First-principles data

At the PBEsol level, Cr2VTe4 [C2/m] (-3% biaxial strain in the (001) plane) shows a volume of 21.4 A^3/atom.
According to GFN1-xTB (tight binding), GeSi2N4 [Pm] (-1% uniaxial strain along [001]) has a volume of 11.8 A^3/atom.
According to PBEsol, Mg4GeSiO8 [P3m1] (+1.6% uniaxial strain along [0001]) has a volume of 10.8 A^3/atom.
At the MACE-MPA-0 (machine-learned potential) level, CuS [P42/mmc, No. 131] shows a volume of 18.0 A^3/atom. Measurements on CuS (P63/mmc) find a volume of 17.01 Å³/atom (diffraction).